tetragonal BSi2P (space group I-42d) was studied in HSE12s, where its theoretical Eg equals 0.90 eV.

Within PBEsol, the (110) surface of Zr3Fe (space group P4/mmm) (9.0 Å film) is found to have a theoretical Eg of 0.00 eV.

A sheet of trigonal InGaSSe (space group P3m1) (1 layer) was studied in PBEsol+D3(BJ), where its theoretical Eg equals 1.45 eV.

Within PBEsol+DMFT, the (1 0 0) surface plane of tetragonal MnAg3S4 (space group I-42m) (14.0 Å film) is found to have a theoretical Eg of 0.00 eV.

Within HSE06, the (110) surface of BaIn3Bi2 (space group C2/m) (10.6 Å film) is found to have a theoretical Eg of 0.00 eV.

Within HSE06, the (11-20) surface plane of hexagonal CaYPt4Sn2 (space group P-6m2) (9.0 Å film) is found to have a theoretical Eg of 0.00 eV.

The (1 1 0) surface plane of tetragonal YScIn2N4 (space group P4mm) (4.7 Å film) was studied in HSE06, where its theoretical Eg equals 1.47 eV.

Within PBEsol, monoclinic ZrAg5 (space group C2/m) is found to have a theoretical Eg of 0.00 eV.

The (10-10) surface plane of hexagonal V2GaC (space group P63/mmc) (7.5 Å film) was studied in HSE06, where its theoretical Eg equals 0.00 eV.

Within HISS, the (1 0 0) surface plane of monoclinic CdSbP (space group C2) (8.8 Å film) is found to have a theoretical Eg of 1.35 eV.

monoclinic Al2BNAsP (space group Cm) was studied in PBE0-1/3, where its theoretical Eg equals 2.16 eV.

Hg8S6TeSe (space group Pm) was studied in HSE12, where its theoretical Eg equals 0.52 eV.

In experiments on LaSe2 (P21/c), the band gap is 1.06 eV (film, optical transmission). The (0 0 1) surface plane of monoclinic LaSe2 (space group P21/c) (4.2 Å film) was studied in HSE06, where its theoretical Eg equals 3.07 eV.

Within HSE06, the (1 0 0) surface plane of tetragonal MnAuZn2 (space group I-4m2) (4.0 Å film) is found to have a theoretical Eg of 0.00 eV.

rhombohedral CsKO8Cl2 (space group R-3m) was studied in MN12-SX, where its theoretical Eg equals 7.63 eV.

Within LDA, Sr5CaSn10 (space group Amm2) is found to have a theoretical Eg of 0.00 eV.

Within HSE03, monoclinic InAl2As3 (space group Cc) is found to have a theoretical Eg of 1.83 eV.

Within HISS, the (1 1 0) surface plane of monoclinic Y3Cu4Zn2 (space group C2/m) (3.9 Å film) is found to have a theoretical Eg of 0.00 eV.

A sheet of monoclinic Mo2SSe2Te (space group Cm) (1 layer) was studied in r2SCAN+D3(BJ), where its theoretical Eg equals 1.45 eV.

Within LDA, the (100) surface of KBH4 (space group P42/nmc) (11.6 Å film) is found to have a theoretical Eg of 5.19 eV.

rhombohedral SrBiO3 (space group R-3) was studied in HSE12, where its theoretical Eg equals 1.41 eV.

A (10-10) film of Ca2Ag (about 7 Å thick, with Sr for the outermost Ca) was studied in HSE06, where its theoretical Eg equals 0.00 eV.

Within HSE06, the (1 1 0) surface plane of orthorhombic Zr3GeO (space group Cmcm) (13.4 Å film) is found to have a theoretical Eg of 0.00 eV.

Within HSE06+D3, SrBi2O4 (space group R-3m) is found to have a theoretical Eg of 3.31 eV.